DFT results

delta′-NbN in P63/mmc
functional: vdW-DF2
density of states within about 0.2 eV of the Fermi energy: 0.214 states/eV per atom
average Fermi velocity: 3.797 10⁵ m/s
Voigt–Reuss–Hill shear modulus: 164.6 GPa
Young's modulus (Voigt–Reuss–Hill average): 408.1 GPa
C$_{11}$: 486.1 GPa
C$_{12}$: 176.1 GPa
experiment: NbN (hexagonal): Young's modulus 480 GPa; NbN (phase not stated): shear modulus 156 GPa (isotropic average)

tetragonal VFe$_{2}$Co in P4/mmm, uniaxially strained by +1.5% along [100]
functional: PBEsol
remark: doubtful
V/N: 11.2 Å³/atom

defect chalcopyrite zinc gallium selenide, (001) plane strained biaxially by +3%, remaining dimensions unchanged
functional: GLLB-SC
effective mass of electrons: 0.16 m_0

trigonal Ta$_{3}$VSe$_{8}$ in P3m1
functional: PBEsol
computed band gap: 0.00 eV

cubic CrMn$_{2}$Si in Fm$\bar{3}$m
functional: LDA
remark: doubtful: it includes the strain energy of another functional's geometry
ΔH$_{f}$: -0.40 eV/atom

rutile-type silica, +3.6% shear deformation between [100] and [001]
functional: LDA
remark: without LO-TO splitting
highest Γ-point phonon frequency: 945 cm⁻¹
experiment: unstrained SiO2 (P42/mnm): highest zone-centre phonon 966.2 cm⁻¹ (Raman)

Sn2S3Se in Imm2
functional: r2SCAN
remark: doubtful
hole effective mass m$_{h}$* harmonically averaged over directions: 0.643 m_0

monoclinic CoPt$_{2}$NiSi$_{4}$ in Pm, biaxially strained by -1% in the (010) plane
functional: PBEsol
remark: doubtful: the average over energy may be far from the value at the Fermi level itself, and can even change the other way
density of states within about 0.2 eV of the Fermi energy: 0.287 states/eV per atom

CoCu2Al in Immm
functional: PET-OMat-S (machine-learned potential)
lowest zone-center optical phonon frequency (negative if imaginary): -39.05 cm⁻¹

tetragonal B$_{3}$PSb$_{2}$ in I$\bar{4}$m2
functional: PET-MAD-S 1.6 (machine-learned potential)
ΔH$_{f}$: 0.16 eV/atom

trigonal CdHgZnS$_{3}$ in P3m1, biaxially strained by +2% in the (0001) plane
functional: r2SCAN
V/N: 24.1 Å³/atom

tetragonal Cd$_{2}$SiGeAs$_{4}$ in I$\bar{4}$
functional: r2SCAN
V/N: 24.6 Å³/atom

monoclinic HfNiGe$_{2}$Si$_{2}$ in C2, fixed TiNiGe$_{2}$Si$_{2}$ cell
functional: PBEsol
density of states within about 0.2 eV of the Fermi energy: 0.512 states/eV per atom

hexagonal WO3 in P6/mmm
functional: PBE
E − E(Im$\bar{3}$): 2.75 meV atom⁻¹

Al2SeS, sheet
functional: r2SCAN
computed band gap: 2.33 eV

KNaFeF4 in I4mm, +2% uniaxial strain along [001], other dimensions held
functional: PBEsol
mean nearest-neighbour distance: 2.144 Å
minimum distance from K to its nearest neighbors: 2.473 Å
maximum distance from K to its first-shell neighbors: 2.934 Å

Tl2FeF5 in C2/c
functional: PBE+U
largest local spin magnetic moment μ$_{spin}$: 4.410 μB

trigonal Y$_{2}$AlN$_{3}$ in P$\bar{3}$m1, pressurized to 10 GPa
functional: PBEsol
V/N: 11.7 Å³/atom

tetragonal Sc$_{2}$Ru$_{3}$Co$_{3}$C$_{2}$ in P$\bar{4}$m2
functional: revPBE
V/N: 12.5 Å³/atom

orthorhombic VNiSi in Pnma
functional: PBE
a-axis length: 5.985 Å
b lattice parameter: 3.534 Å
c: 6.929 Å
experiment: a = 5.956 Å (powder, Guinier X-ray diffraction, on the paper's own axes)

rhombohedral K$_{4}$HgCS in R3m, (0001) plane strained biaxially by +2%, remaining dimensions unchanged
functional: PBE
remark: doubtful: the gap is so narrow that the bands may be crossed or inverted
computed band gap: 0.09 eV

monoclinic BaSnS$_{2}$ in P2$_{1}$/c, uniaxially strained by +2% along [010]
functional: HSE06@PBE
computed band gap: 2.19 eV
experiment: unstrained BaSnS2 (monoclinic, P21/c): band gap 2.4 eV

monoclinic InAlGaAs$_{3}$ in Cm
functional: LDA
computed band gap: 0.46 eV

rhombohedral RhCo$_{3}$Pt in R3m
functional: r2SCAN+rVV10
remark: doubtful: it includes the strain energy of another functional's geometry
ΔH$_{f}$: 0.03 eV/atom